Within GGA-PBEsol, In3 Y1 in I4/mmm, tetragonal is found to have a ρ_ph(300 K) in the ab plane of 20.54 μΩ cm, an e-ph resistivity at 300 K (I ∥ c) of 18.12 μΩ cm, an EPC constant λ of 0.539 and a 300 K electron mean free path of 6.176 nm. In the lab, In3 Y1 (Pm-3m) shows a resistivity of 8 μΩ cm (single crystal, 295 K, four-wire resistance).

Ge2 Mg1 Rh2 Sr1 in P-3m1, trigonal was studied in r²SCAN, where its ρ_ph(300 K) in the ab plane equals 15.23 μΩ cm, its e-ph resistivity at 300 K (I ∥ c) equals 85.74 μΩ cm, its EPC constant λ equals 0.408 and its 300 K electron mean free path equals 7.353 nm.

Pd1 Sb2 Zn1 in P-3m1, trigonal was studied in r²SCAN, where its ρ_ph(300 K) in the ab plane equals 18.73 μΩ cm, its e-ph resistivity at 300 K (I ∥ c) equals 26.80 μΩ cm, its EPC constant λ equals 0.561 and its 300 K electron mean free path equals 7.469 nm.

Al1 Au2 Ca1 Ga1 in I-4m2, tetragonal was studied in r²SCAN, where its ρ_ph(300 K) in the ab plane equals 15.13 μΩ cm, its e-ph resistivity at 300 K (I ∥ c) equals 24.38 μΩ cm, its EPC constant λ equals 0.641 and its 300 K electron mean free path equals 6.520 nm.

Ba1 Cu1 Ge2 in R-3m, rhombohedral (with the lattice vectors of BaPdGe2) was studied in r²SCAN (remark: doubtful), where its ρ_ph(300 K) in the ab plane equals 100.2 μΩ cm, its e-ph resistivity at 300 K (I ∥ c) equals 178.0 μΩ cm, its EPC constant λ equals 2.189 and its 300 K electron mean free path equals 1.820 nm.

As1 Ba1 Ru1 in P4/nmm, tetragonal was studied in r²SCAN, where its ρ_ph(300 K) in the ab plane equals 51.12 μΩ cm, its e-ph resistivity at 300 K (I ∥ c) equals 72.08 μΩ cm, its EPC constant λ equals 0.243 and its 300 K electron mean free path equals 6.760 nm.

Within r²SCAN, Ca2 Ru1 Zn6 in P-3m1, trigonal is found to have a ρ_ph(300 K) in the ab plane of 38.78 μΩ cm, an e-ph resistivity at 300 K (I ∥ c) of 36.77 μΩ cm, an EPC constant λ of 0.456 and a 300 K electron mean free path of 5.354 nm.

Nb3TaMo4 in P4/mmm was studied in r²SCAN, where its ρ_ph(300 K) in the ab plane equals 4.649 μΩ cm, its e-ph resistivity at 300 K (I ∥ c) equals 5.442 μΩ cm, its EPC constant λ equals 0.285 and its 300 K electron mean free path equals 14.95 nm.

C2 Ta1 Zr1 in P-3m1, trigonal was studied in r²SCAN, where its ρ_ph(300 K) in the ab plane equals 37.73 μΩ cm, its e-ph resistivity at 300 K (I ∥ c) equals 35.69 μΩ cm, its EPC constant λ equals 0.806 and its 300 K electron mean free path equals 5.171 nm.

Au1 Sc2 Zr2 in I4/mmm, tetragonal was studied in GGA-PBEsol, where its ρ_ph(300 K) in the ab plane equals 55.08 μΩ cm, its e-ph resistivity at 300 K (I ∥ c) equals 64.00 μΩ cm, its EPC constant λ equals 0.855 and its 300 K electron mean free path equals 2.303 nm.

Within r²SCAN, Ag2B in P63/mmc is found to have a ρ_ph(300 K) in the ab plane of 10.84 μΩ cm, an e-ph resistivity at 300 K (I ∥ c) of 12.26 μΩ cm, an EPC constant λ of 0.495 and a 300 K electron mean free path of 8.873 nm.

Cu1 Pt1 in P4mm, tetragonal was studied in GGA-PBEsol, where its ρ_ph(300 K) in the ab plane equals 6.270 μΩ cm, its e-ph resistivity at 300 K (I ∥ c) equals 9.667 μΩ cm, its EPC constant λ equals 0.342 and its 300 K electron mean free path equals 14.12 nm.